Calculated properties

Calculations on rock-salt CaO [Fm-3m] (-1% biaxial strain in the (110) plane) with PET-OMat-S+D3(BJ) (machine-learned potential) (remark: without LO-TO splitting) yield a top zone-centre optical mode of 299 cm⁻¹. When unstrained CaO (Fm-3m) is measured, the highest zone-centre phonon is 311 cm⁻¹.

With PET-MAD-S 1.6 (machine-learned potential), we obtain for half-Heusler TiPdSn (remark: without LO-TO splitting) a top zone-centre optical mode of 220 cm⁻¹.